Computed values

LAK run on Mo [Im-3m] finished: cell volume per atom = 16.4 A^3/atom [measured: volume 15.58 Å³/atom (diffraction)]